Y3InO6 (R-3) / r2SCAN / crystallographic density D_x: 5.48 g/cm3 / energy relative to competing phases: 9 meV/atom / cohesive energy E_c: 6.54 eV/atom
TcCuAl2 (P4/mmm) / r2SCAN / crystallographic density D_x: 6.73 g/cm3 / energy relative to competing phases: -12 meV/atom / cohesive energy E_c: 4.76 eV/atom / Fermi-level density of states: 0.30 per eV per atom
Li2HfSe3 (C2/m) / r2SCAN+rVV10 / crystallographic density D_x: 5.89 g/cm3 / energy relative to competing phases: -44 meV/atom / cohesive energy E_c: 4.53 eV/atom
Ti3MoGa2 (P-3m1) / r2SCAN / crystallographic density D_x: 6.75 g/cm3 / energy relative to competing phases: -45 meV/atom / cohesive energy E_c: 4.73 eV/atom / Fermi-level density of states: 0.44 per eV per atom
zinc-blende ZnS / r2SCAN / crystallographic density D_x: 4.14 g/cm3 / cohesive energy E_c: 3.19 eV/atom [measured: density 4.09 g/cm³ (sphalerite), cohesive energy 609 kJ/mol, or 3.16 eV per atom (zinc blende)]
SrBrCl (Pnma) / r2SCAN+rVV10 / crystallographic density D_x: 3.85 g/cm3 / energy relative to competing phases: 69 meV/atom / cohesive energy E_c: 4.22 eV/atom
Na2Zn2Si2O7 (Ama2) / r2SCAN / crystallographic density D_x: 3.59 g/cm3 / energy relative to competing phases: -5 meV/atom / cohesive energy E_c: 5.05 eV/atom
antifluorite Rb2Se (Fm-3m) / r2SCAN / crystallographic density D_x: 3.18 g/cm3 / energy relative to competing phases: -180 meV/atom / cohesive energy E_c: 2.60 eV/atom [measured: density 3.22 g/cm³ (cubic, 298 K), cohesive energy 2.78 eV per atom (heats of formation)]
Ca3Al2Ge2 (Immm) / r2SCAN / crystallographic density D_x: 3.06 g/cm3 / energy relative to competing phases: -12 meV/atom / cohesive energy E_c: 3.64 eV/atom / Fermi-level density of states: 0.24 per eV per atom
LaCo2AsN (Cmcm) / r2SCAN / crystallographic density D_x: 7.85 g/cm3 / energy relative to competing phases: 19 meV/atom / cohesive energy E_c: 4.95 eV/atom / Fermi-level density of states: 0.53 per eV per atom
GdNi4B (P6/mmm) / r2SCAN / crystallographic density D_x: 9.09 g/cm3 / energy relative to competing phases: -22 meV/atom / cohesive energy E_c: 5.24 eV/atom / Fermi-level density of states: 0.36 per eV per atom
Sr2SeCl2 (P-3m1) / r2SCAN / crystallographic density D_x: 3.64 g/cm3 / energy relative to competing phases: 30 meV/atom / cohesive energy E_c: 4.38 eV/atom
wurtz-stannite Ag2CdSiS4 / r2SCAN+rVV10 / crystallographic density D_x: 4.60 g/cm3 / energy relative to competing phases: -7 meV/atom / cohesive energy E_c: 3.66 eV/atom
Na5InCl8 (Cmmm) / r2SCAN / crystallographic density D_x: 2.42 g/cm3 / energy relative to competing phases: 1 meV/atom / cohesive energy E_c: 3.20 eV/atom
NbAu (P4/nmm) / r2SCAN / crystallographic density D_x: 13.54 g/cm3 / energy relative to competing phases: 63 meV/atom / cohesive energy E_c: 5.05 eV/atom / Fermi-level density of states: 0.75 per eV per atom
ScNi4Ag (F-43m) / r2SCAN / crystallographic density D_x: 8.29 g/cm3 / energy relative to competing phases: 1 meV/atom / cohesive energy E_c: 4.52 eV/atom / Fermi-level density of states: 0.79 per eV per atom
Pt11In5 (P2/m) / r2SCAN / crystallographic density D_x: 17.08 g/cm3 / energy relative to competing phases: 18 meV/atom / cohesive energy E_c: 5.13 eV/atom / Fermi-level density of states: 0.44 per eV per atom
Na2CdSn (P6_3/mmc) / r2SCAN / crystallographic density D_x: 4.26 g/cm3 / energy relative to competing phases: -57 meV/atom / cohesive energy E_c: 1.90 eV/atom / Fermi-level density of states: 0.06 per eV per atom
Rb2AsS3 (C2/m) / r2SCAN / crystallographic density D_x: 2.74 g/cm3 / energy relative to competing phases: 35 meV/atom / cohesive energy E_c: 3.14 eV/atom
Mn4Al5 (C2/m) / r2SCAN / crystallographic density D_x: 4.67 g/cm3 / energy relative to competing phases: 21 meV/atom / cohesive energy E_c: 3.72 eV/atom / Fermi-level density of states: 0.41 per eV per atom
BiInSeS2 (P2_1/m) / r2SCAN / crystallographic density D_x: 5.75 g/cm3 / energy relative to competing phases: 42 meV/atom / cohesive energy E_c: 3.18 eV/atom
HfSbTe (Immm) / r2SCAN+rVV10 / crystallographic density D_x: 9.45 g/cm3 / energy relative to competing phases: -22 meV/atom / cohesive energy E_c: 4.76 eV/atom / Fermi-level density of states: 0.15 per eV per atom
LaNb7O12 (P2_1/c) / r2SCAN / crystallographic density D_x: 6.53 g/cm3 / energy relative to competing phases: -7 meV/atom / cohesive energy E_c: 6.95 eV/atom
rock-salt NaF (Fm-3m) / r2SCAN / crystallographic density D_x: 2.88 g/cm3 / energy relative to competing phases: -623 meV/atom / cohesive energy E_c: 3.93 eV/atom [measured: density 2.79 g/cm³ (cubic, single crystal, 298 K), cohesive energy 3.97 eV per atom (with the zero-point energy taken out)]
CeAl2Si2 (P-3m1) / r2SCAN / crystallographic density D_x: 3.91 g/cm3 / energy relative to competing phases: -2 meV/atom / cohesive energy E_c: 4.52 eV/atom / Fermi-level density of states: 0.48 per eV per atom
MgAl2Se2S2 (R-3m) / r2SCAN / crystallographic density D_x: 3.16 g/cm3 / cohesive energy E_c: 4.04 eV/atom
Th2C (Fd-3m) / r2SCAN / crystallographic density D_x: 10.54 g/cm3 / energy relative to competing phases: 51 meV/atom / cohesive energy E_c: 6.75 eV/atom / Fermi-level density of states: 0.84 per eV per atom
Y2IrCu (P2_1/m) / r2SCAN / crystallographic density D_x: 8.39 g/cm3 / energy relative to competing phases: -10 meV/atom / cohesive energy E_c: 5.45 eV/atom / Fermi-level density of states: 0.77 per eV per atom
Fe3Si2 (R-3m) / r2SCAN / crystallographic density D_x: 5.85 g/cm3 / energy relative to competing phases: 68 meV/atom / cohesive energy E_c: 4.85 eV/atom / Fermi-level density of states: 0.35 per eV per atom
CdAs2 (I4_122) / r2SCAN / crystallographic density D_x: 5.71 g/cm3 / energy relative to competing phases: -31 meV/atom / cohesive energy E_c: 2.42 eV/atom [measured: density 5.8 g/cm³ (directly measured)]
FeNbO4 (C2/m) / r2SCAN+U / crystallographic density D_x: 4.60 g/cm3 / energy relative to competing phases: -17 meV/atom
rock-salt InP (Fm-3m) / r2SCAN / crystallographic density D_x: 5.84 g/cm3 / energy relative to competing phases: 277 meV/atom / cohesive energy E_c: 2.99 eV/atom / Fermi-level density of states: 0.56 per eV per atom [measured: InP (cubic -43m, F-43m): density 4787 kg/m³; InP (zincblende, F-43m): cohesive energy 3.36 eV per atom]